DFT results

* CoFeTiSi (F-43m, #216): DFT (r2SCAN) magnetic moment 0.0 μB/atom [experiment: saturation moment per atom 0.3108 μB (magnetometry)]